Calculated properties

BeTaSi (P6_3/mmc) | PBEsol | energy of formation -0.3 eV/atom
tetragonal platinum(II) sulfide, -3% (001) biaxial strain | PBEsol (remark: without LO-TO splitting) | top optical phonon 480 cm-1
AgNiSn2 (P-3m1) | MACE-MPA-0 (machine-learned potential) | volume 21 Å³/atom
gallium arsenide | PBE | volume 24 Å³/atom; vs experiment: volume = 22.59 Å³/atom (diffraction)
aluminum hydride (R-3c), pressurized to 10 GPa | PET-OMAD-S (machine-learned potential) | volume 7 Å³/atom; vs experiment: AlH3 (Pnnm) at ambient pressure: volume = 9.52 Å³/atom (293 K, diffraction)
beta′-TiNi2Al | LDA | volume 12 Å³/atom
indium(I) chloride (Fm-3m) | r2SCAN | hole mass (harmonic mean over directions) 0.344 m_e
L12 MgAg3, -2.4% (001) biaxial strain | PBEsol (remark: doubtful: the k-mesh, or the interpolation on it, may be too coarse) | volume 17 Å³/atom; vs experiment: unstrained MgAg3 (Pm-3m): volume = 17.34 Å³/atom (diffraction)
CsCl-type LuAu, +1.5% (001) biaxial strain | PBE+D3(BJ) | lowest optical phonon at the zone centre (negative if imaginary) 88.52 cm⁻¹
ZrTiW2N4 (I-4m2) | PET-MAD-S 1.6 (machine-learned potential) | lowest optical phonon at the zone centre (negative if imaginary) -270.4 cm⁻¹
zinc blende beryllium telluride, ε_biax = +3.6% in the (110) plane, all other strains zero | PBEsol | mean distance to the nearest neighbour 2.470 Å | shortest distance from Te to its first shell of neighbours 2.470 Å | longest distance from Te to its first shell of neighbours 2.505 Å
rock salt calcium sulfide (Fm-3m) | r2SCAN | volume 23 Å³/atom; vs experiment: volume = 23.03 Å³/atom (diffraction)
AlBPSb (P3m1), pressurized to 6 GPa | PBEsol+D3(BJ) (remark: doubtful) | mean electron mass 0.26 m_e
beryllium tungstate (F-43m) | SevenNet-0 (machine-learned potential) | shear modulus (Hill average) 25.28 GPa | Young's modulus (Hill average) 68.34 GPa | Poisson's ratio (Hill average) 0.352 | longitudinal speed of sound in a polycrystal 5.674 km/s | transverse speed of sound in a polycrystal 2.714 km/s | elastic Debye temperature 330.9 K
rock salt niobium carbide | PBEsol+SOC | density of states within about 0.2 eV of the Fermi level 0.355 states/eV per atom | mean Fermi velocity 8.198 10⁵ m/s
TiRu2Ga (P4/mmm), on the lattice of TiRu2Al | PBE | density of states within about 0.2 eV of the Fermi level 0.624 states/eV per atom | mean Fermi velocity 3.849 10⁵ m/s
hawleyite (cadmium sulfide) | PBEsol on HSE06 bands+SOC | electron mobility at 300 K (mean over directions) 386.6 cm²/(V s) | hole mobility at 300 K (mean over directions) 29.88 cm²/(V s); vs experiment: electron mobility = 20 cm²/(V s) (sphalerite); CdS (wurtzite, P63mc): hole mobility = 50 cm²/(V s) (300 K)
stishovite (SiO2) (P42/mnm), at 2 GPa | PBE | mean electron mass 0.47 m_e; vs experiment: SiO2 (amorphous): electron mass = 0.5 m_e (film, tunnelling effective mass, thermally grown thin oxide, Fowler-Nordheim tunnelling)
LiZn3 (P6_3/mmc) | revTPSS (remark: doubtful) | density of states within about 0.4 eV of the Fermi level 0.237 states/eV per atom
GeIn (Pm-3m) | PBEsol | energy of formation 0.2 eV/atom
TiTaSi2 (P4/mmm) | r2SCAN | volume 15 Å³/atom
NaCl-type scandium antimonide | PBEsol | elastic constant C44 24.27 GPa | Drude plasma energy (mean over directions) 3.040 eV | resistivity times mean free path, ρλ (mean over directions) 37.28 10⁻¹⁶ Ω m² | Poisson's ratio (Hill average) 0.274 | longitudinal speed of sound in a polycrystal 4.679 km/s | transverse speed of sound in a polycrystal 2.611 km/s
Mg3Sb2 (P-3m1), +3% biaxial strain in the (0001) plane | r2SCAN | volume 27 Å³/atom; vs experiment: unstrained Mg3Sb2 (P-3m1): volume = 26.18 Å³/atom (diffraction)
zinc-blende CdSe (F-43m) | PBE+D3(BJ)+SOC | calculated band gap 0.4 eV; vs experiment: band gap = 1.7 eV (zincblende, 300 K)